Simulation summary

r2SCAN+D3(BJ) gives C14H18Br2N2Pd (No. 2) a length of lattice vector a of 7.536 angstrom, a unit-cell parameter b of 7.826 angstrom, a unit-cell edge length c of 7.871 angstrom, a theoretical density of 2.147 g/cm^3, an average distance from each atom to its closest neighbor of 1.230 angstrom and a minimum distance from C to its nearest neighbors of 1.082 angstrom. In experiments on it, a = 7.746, b = 7.879, c = 7.913 Å (single crystal, 100 K, single-crystal X-ray diffraction, on the paper's own axes).
r2SCAN gives LaLuTa2N4O2 (No. 42) a length of lattice vector a of 7.791 angstrom, a unit-cell parameter b of 7.844 angstrom, a unit-cell edge length c of 8.249 angstrom, a theoretical density of 10.06 g/cm^3 and an average distance from each atom to its closest neighbor of 2.100 angstrom.
r2SCAN gives TiRu4Ge3 (No. 47) a length of lattice vector a of 3.052 angstrom, a unit-cell parameter b of 4.235 angstrom, a unit-cell edge length c of 8.530 angstrom, a theoretical density of 10.09 g/cm^3 and an average distance from each atom to its closest neighbor of 2.601 angstrom.
HSE06+D3 gives C6H4F4Br2P2 (No. 2) (at 4.5 gigapascals) a length of lattice vector a of 5.559 angstrom, a unit-cell parameter b of 6.062 angstrom, a unit-cell edge length c of 7.889 angstrom, a theoretical density of 2.750 g/cm^3, an average distance from each atom to its closest neighbor of 1.331 angstrom and a minimum distance from C to its nearest neighbors of 1.080 angstrom.
r2SCAN+D3(BJ) gives tantalum(IV) sulfide (TaS2) (No. 166) a length of lattice vector a of 3.363 angstrom, a unit-cell edge length c of 18.12 angstrom, a theoretical density of 6.878 g/cm^3, an average distance from each atom to its closest neighbor of 2.465 angstrom, a minimum distance from Ta to its nearest neighbors of 2.465 angstrom and a maximum distance from Ta to its first-shell neighbors of 2.465 angstrom. In experiments on TaS2 (trigonal), the density is 7.16 g/cm³ (powder, x-ray diffraction).
PBEsol gives K2S3 (Cmc21) (+2.4% uniaxial strain along [100]) a length of lattice vector a of 7.340 angstrom, a unit-cell parameter b of 9.900 angstrom, a unit-cell edge length c of 7.271 angstrom, a theoretical density of 2.192 g/cm^3, an average distance from each atom to its closest neighbor of 2.507 angstrom and a minimum distance from K to its nearest neighbors of 3.078 angstrom. In the lab, K2S3 (Cmc21) shows a = 7.309, b = 9.914, c = 7.473 Å (diffraction, on the paper's own axes). In the lab, unstrained K2S3 (Cmc21) shows a density of 2.146 g/cm³ (X-ray density).
r2SCAN gives Cu4P3S4 (No. 2) (-0.8% (001) biaxial strain) a length of lattice vector a of 6.286 angstrom, a unit-cell parameter b of 6.802 angstrom, a unit-cell edge length c of 10.26 angstrom, a theoretical density of 3.972 g/cm^3, an average distance from each atom to its closest neighbor of 2.144 angstrom and a minimum distance from Cu to its nearest neighbors of 2.190 angstrom.
HSE06 predicts that RbCaH3 (Pm-3m) has a length of lattice vector a of 4.530 angstrom, a theoretical density of 2.296 g/cm^3, an average distance from each atom to its closest neighbor of 2.453 angstrom, a minimum distance from Rb to its nearest neighbors of 3.203 angstrom and a maximum distance from Rb to its first-shell neighbors of 3.203 angstrom. Experiment gives RbCaH3 (Pm-3m) a = 4.547 Å (cubic perovskite, 298 K, XRD).